With TPSS, we obtain for GeSi<sub>2</sub>N<sub>4</sub> [P2<sub>1</sub>/m] a theoretical VBM–CBM gap of 3.8 eV.
With GW (G₀W₀@PBE), we obtain for BAlN2 [P3m1] a theoretical VBM–CBM gap of 5.6 eV.
With PW91, we obtain for AuYK<sub>2</sub>Cl<sub>6</sub> [Fm-3m] a theoretical VBM–CBM gap of 2.1 eV.
With DFT-PBE, we obtain for Ti<sub>2</sub>HfBa<sub>3</sub>O<sub>9</sub> [Cmm2] a theoretical VBM–CBM gap of 2.3 eV.
With DFT-PBE, we obtain for YBa2NbO6 [P4/mmm] (remark: doubtful: the gap is so narrow that the bands may be crossed or inverted) a theoretical VBM–CBM gap of 0.1 eV. Experimentally, YBa2NbO6 (Fm-3m) has a band gap of 3.8 eV (powder, diffuse reflectance).
Calculations on GaInO<sub>3</sub> [R-3] (-0.5% equibiaxial strain in (0001)) with DFT-PBEsol yield a theoretical VBM–CBM gap of 1.7 eV. Experiment gives unstrained GaInO3 (β-Ga2O3 type, C2/m) a band gap of 3.3 eV (approximate).
Calculations on ordered MoS<sub>1.5</sub>Se<sub>0.5</sub> [P3m1] with revTPSS yield a theoretical VBM–CBM gap of 0.7 eV. When MoS1.5Se0.5 (alloy, P63/mmc) is measured, the optical gap is 1.79 eV (1 layer, photoluminescence).
With WC, we obtain for CdZn9 [Amm2] (-0.75% biaxial strain in the (001) plane) a theoretical VBM–CBM gap of 0.0 eV.